Calculated properties

| crystal | symmetry | case | method | remark | volume [Å³ per atom] | measured |
|---|---|---|---|---|---|---|
| beta-NOTa | - | at 15 GPa | r2SCAN | - | 10.2 | NOTa (P21/c) at ambient pressure: volume 10.66 Å³/atom (diffraction) |
| ZrS2O6 | P-3m1 | - | LDA | - | 13.6 | - |
| monoclinic C₁₄H₈S₂ | P2₁/c | at 4 GPa | MACE-MPA-0+D3(BJ) (machine-learned potential) | - | 9.5 | - |
| tetragonal Co₄Ni₃Pd₂Pt | P4mm | at 10 GPa | r2SCAN | - | 11.7 | - |
| SrNbNO2 | P4mm | - | vdW-DF3-opt2 | - | 13.8 | - |
| tetragonal Cu₂F₁₂Mg | P-4m2 | at 1 GPa | PBEsol+D3(BJ) | - | 12.2 | - |
| BaSnO3 | R-3m | - | rigid-ion Morse (force field) | - | 15.6 | BaSnO3 (Pm-3m): volume 13.87 Å³/atom (diffraction) |
| hexagonal AsHf₆MnP | P-6 | spins alternating (10-10) planes | PBEsol | - | 17.8 | - |
| tetragonal CsHI₂ | I4/mcm | - | HSE06 | - | 44.1 | - |
| Ag12Ga3Au | Fmm2 | - | PET-MAD-S 1.6 (machine-learned potential) | - | 17.0 | - |
| monoclinic Cl₄KOOs | C2/m | -0.8% uniaxial strain along [010] | rev-vdW-DF2 | - | 22.0 | - |
| cubic CrRh₃ | Pm-3m | - | r2SCAN | doubtful | 13.8 | - |
| Sc6Ru4CuAu | I4/mmm | - | r2SCAN | - | 17.0 | - |
| anti-K2NiF4-type Br₂K₄O | - | - | PBEsol | - | 30.8 | volume 31.25 Å³/atom (diffraction) |
| LiH4PCO3 | P21/c | +1.2% uniaxial strain along [010] | r2SCAN+D3(BJ)-ATM | - | 9.7 | unstrained LiH4PCO3 (P21/c): volume 9.95 Å³/atom (85 K, diffraction) |
| cubic FeRuTaTl | F-43m | - | MACE-MPA-0 (machine-learned potential) | - | 15.8 | - |